HSE06 hybrid DFT run on Pb4GeSe5 in I4, No. 79 finished: calculated lowest direct bandgap = 0.991 eV; vs lab value: Pb4GeSe5 (alloy, Fm-3m): band gap 0.35 eV (300 K)
DFT (PBEsol) run on SrPSe3 (110) surface in P2_1/c, No. 14, slab thickness = 9.2 Å finished: IP = 4.74 eV